First-principles data

Calculations on NaZn₂Ge₂ in I4/mmm (+2% uniaxial strain along [001], other dimensions held) with MACE-MPA-0 (machine-learned potential) (remark: without LO-TO splitting) yield a highest Γ-point phonon frequency of 213 1/cm. Calculations on GeSi₆C in Pm (+3% biaxial strain in the (010) plane) with GGA-PBEsol yield a cell volume per atom of 18 Å³ per atom. Calculations on a sheet of PtSe2 (-1.2% uniaxial strain in its plane, at right angles to a shortest lattice vector) with PET-OMat-S (machine-learned potential) yield an energy relative to the unstrained structure of 0.982 meV atom⁻¹ and a uniaxial stress (tension positive) of -0.649 N/m. With GGA-PBE, we obtain for B1 MgSe (+1.5% uniaxial strain along [110], other dimensions held) an ε(0) of 21. With r²SCAN, we obtain for BaSrTi₂O₆ in Fm3̄m a me* of 0.62 m₀. Calculations on MoCrO₅S in Pm (-1.5% biaxial strain in the (001) plane) with PBE+D3(BJ) yield a lowest Γ-point phonon frequency excluding acoustic modes (imaginary reported as negative) of 32.75 1/cm. Calculations on Ru₂Ga in Cmmm (on the lattice of Fe2Ga) with GGA-PBEsol yield a density of states N(E) averaged over approximately EF ± 0.4 eV of 0.789 states/eV per atom. Calculations on a 2D slab of WMoS₄ (+1% biaxial strain in its plane) with r²SCAN yield a valence band maximum below the vacuum level of 5.9 eV. Calculations on Al₂SeS in P6̄m2 with PBE+D3(BJ) yield a configurational energy (P3̄m1 ordering taken as zero) of 0.240 meV atom⁻¹. Calculations on Ta2Nb2AsBi3 in C2 with DFT-LDA yield a density of states N(E) averaged over approximately EF ± 0.2 eV of 0.277 states/eV per atom. Calculations on La₂BiAlO₆ in P4/mmm with PET-OMat-S (machine-learned potential) (remark: without LO-TO splitting) yield a highest Γ-point phonon frequency of 774 1/cm. With r2SCAN+rVV10, we obtain for Au₂AgSb in Amm2 (remark: doubtful: it includes the strain energy of another functional's geometry) a ΔEf of 0.1 eV atom⁻¹. With PET-MAD-S 1.6 (machine-learned potential), we obtain for PtPdTe₄ in P2/m a Voigt–Reuss–Hill shear modulus of 22.80 GPa, a Young's modulus E in the Hill approximation of 57.25 GPa, a ν (Hill average) of 0.255, an isotropic aggregate VP of 2.825 km/s, a transverse sound velocity vt of the polycrystalline aggregate of 1.619 km/s and a θD from the mean sound velocity of 181.2 K. Calculations on Co₂CuAl₂ in R3̄m (-2.4% biaxial strain in the (0001) plane) with PET-OMat-S (machine-learned potential) yield an energy relative to the unstrained structure of 12.43 meV atom⁻¹ and a mean in-plane stress (negative in compression) of -6.776 GPa. Calculations on SrCaTi₂O₆ in I4̄2m (-2.4% biaxial strain in the (001) plane) with r2SCAN+D3(BJ)-ATM yield a calculated minimum direct band gap of 2.770 eV. Calculations on zincblende BP (+2.4% biaxial strain in the (001) plane) with PET-MAD-S 1.6 (machine-learned potential) yield a cell volume per atom of 12 Å³ per atom. In experiments on unstrained BP (F-43m), the volume is 11.77 Å³/atom (diffraction). Calculations on wurtzite SiGe in P6₃mc with HSE yield a calculated band gap of 1.0 eV. In experiments on Si0.5Ge0.5 (alloy, amorphous), the optical gap is 1.43 eV (film, hydrogenated a-Si,Ge:H, about 50 at.% Ge, magnetron sputtered, Tauc plot). Calculations on Re4Se5S3 in Cm with r2SCAN+D3(BJ) yield a cell volume per atom of 20 Å³ per atom. With LAK, we obtain for SiSn in Pm-3m (at 2 GPa) a calculated band gap of 0.0 eV. With r²SCAN, we obtain for hcp La (-1.6% biaxial strain in the (0001) plane) a density of states N(E) averaged over approximately EF ± 0.2 eV of 1.848 states/eV per atom, an average band velocity magnitude at EF of 3.676 10⁵ m/s and a mean in-plane stress (negative in compression) of -0.746 GPa. With DFT-LDA, we obtain for NaSr₂SiBr in P4mm (on the lattice of NaSr2SiI) a density of states N(E) averaged over approximately EF ± 0.2 eV of 0.195 states/eV per atom. Calculations on cubic AgTaO₃ (-3% biaxial strain in the (001) plane, other dimensions held) with GGA-PBEsol (remark: doubtful) yield a hole eff. mass (directional harmonic avg.) of 0.823 m₀. Calculations on face-centered cubic Pd with PET-MAD-S 1.6 (machine-learned potential) yield an isotropic aggregate VP of 4.368 km/s, a transverse sound velocity vt of the polycrystalline aggregate of 1.813 km/s and a θD from the mean sound velocity of 248.2 K. Experiment gives it a longitudinal speed of sound of 4.68 km/s, a transverse speed of sound of 1.958 km/s (298 K, quasi-isotropic) and a Debye temperature of 275 K (from elastic constants, elastic constants extrapolated to 0 K). With GFN1-xTB (tight binding), we obtain for α-Si₃N₄ (-1.2% biaxial strain in the (0001) plane) a cell volume per atom of 11 Å³ per atom. In experiments on unstrained Si3N4 (P31c), the volume is 10.49 Å³/atom (diffraction). With PBEsol+SOC, we obtain for TaNbC₂ in R3̄m (+1.2% biaxial strain in the (0001) plane) a density of states N(E) averaged over approximately EF ± 0.2 eV of 0.359 states/eV per atom and an average band velocity magnitude at EF of 7.037 10⁵ m/s. With GGA-PBE, we obtain for Nb₃Si in Pm3̄m (remark: without LO-TO splitting) a highest Γ-point phonon frequency of 280 1/cm. Calculations on Ti₂CN in R3̄m with r²SCAN yield a density of states N(E) averaged over approximately EF ± 0.2 eV of 0.318 states/eV per atom and an average band velocity magnitude at EF of 6.195 10⁵ m/s. Calculations on AlB5N6 in P3m1 with PBE+D3(BJ) yield a cell volume per atom of 10 Å³ per atom. With GGA-PBEsol, we obtain for HfZr2TiO8 in P2 (at 3 GPa) a me* of 0.79 m₀. With MACE-MPA-0 (machine-learned potential), we obtain for A15 V₃Si in Pm3̄n a cell volume per atom of 13 Å³ per atom. In the lab, it shows a volume of 13.24 Å³/atom (diffraction). Calculations on LiBeP in P4/nmm (+1% biaxial strain in the (001) plane) with GGA-PBEsol yield a calculated minimum direct band gap of 1.508 eV. Calculations on In₅P₂As₃ in R3m with PET-OMat-S (machine-learned potential) yield a bulk modulus of 52 GPa.